[PET-OMat-S (machine-learned potential)] Pt6Ge2Si (P-6): atomic volume = 15.6 Å^3/atom
[PBE] CoPd (P3̄m1): atomic volume = 13.3 Å^3/atom
[PBEsol] TiCs₂F₆ (P3̄m1), uniaxial strain ε = +2.4% along [11̄00]: atomic volume = 18.3 Å^3/atom; vs measured: unstrained TiCs2F6 (P-3m1): volume = 18.59 Å³/atom (295 K, diffraction)
[vdW-DF-cx] PbAu₂P₂ (Cmcm), biaxially strained by +0.75% in the (001) plane: atomic volume = 21.3 Å^3/atom; vs measured: unstrained PbAu2P2 (Cmcm): volume = 20.64 Å³/atom (diffraction)
[PBEsol] Fe4Ni3 (Immm), -3.6% biaxial strain in the (001) plane: atomic volume = 10.4 Å^3/atom
[PBEsol] NbLiS₂ (P3m1): atomic volume = 15.8 Å^3/atom; vs measured: NbLiS2 (P63/mmc): volume = 15.49 Å³/atom (diffraction)
[TPSS] AgCsO (I4/mmm): atomic volume = 28.0 Å^3/atom; vs measured: volume = 26.96 Å³/atom (diffraction)
[PBEsol] FeNi (R3̄m), uniaxial strain ε = +1% along [0001]: atomic volume = 10.8 Å^3/atom; vs measured: unstrained FeNi (P4/mmm): volume = 11.49 Å³/atom (diffraction)
[r²SCAN] ordered Ta₀.₇₅Nb₀.₂₅C (C2/m): atomic volume = 11.2 Å^3/atom
[PBEsol] Sb₂RuFeO₆ (C2/m): atomic volume = 12.1 Å^3/atom
[rSCAN] ScRuNi2O6 (R3) (remark: not the ground state; doubtful): atomic volume = 10.4 Å^3/atom
[r²SCAN] W₂VTiN₂ (C2): atomic volume = 11.5 Å^3/atom
[PET-MAD-S 1.6 (machine-learned potential)] KH₂PO₃Te (Cm): atomic volume = 16.7 Å^3/atom
[SevenNet-l3i5 (machine-learned potential)] TiHf₂CN₂ (P3m1), biaxially strained by +1% in the (112̄0) plane: atomic volume = 11.5 Å^3/atom
[PET-OMAD-S (machine-learned potential)] HfAgSn (P-62m): atomic volume = 20.1 Å^3/atom
[PBE] gamma-Li₃AsO₄, biaxially strained by -1.5% in the (001) plane: atomic volume = 10.9 Å^3/atom